At the hybrid DFT (HSE06) level, pyrochlore Ta2Pb2O7 shows an electronic permittivity of 5.65, a lowest optical vibration at Γ of -121 cm⁻¹ and a highest vibration at Γ, with the longitudinal shift of 857 cm⁻¹.

In experiments on TeO2 (P41212), the electronic permittivity is 5.38 (alpha, tetragonal paratellurite, single crystal, along c, 300 K, FT-IR reflectance). According to hybrid DFT (HSE06), α-TeO2 (P41212) has an electronic permittivity of 4.55, a lowest optical vibration at Γ of 57 cm⁻¹ and a highest vibration at Γ, with the longitudinal shift of 832 cm⁻¹.

At the DFT (r2SCAN) level, 9R-BaGeO3 shows an electronic permittivity of 3.96, a lowest optical vibration at Γ of 82 cm⁻¹, a highest vibration at Γ, with the longitudinal shift of 730 cm⁻¹ and a mean frequency of the polar vibrations of 148 cm⁻¹.

According to DFT (r2SCAN), TaTiAlO6 (P312) has an electronic permittivity of 5.50, a lowest optical vibration at Γ of -36 cm⁻¹ and a highest vibration at Γ, with the longitudinal shift of 832 cm⁻¹.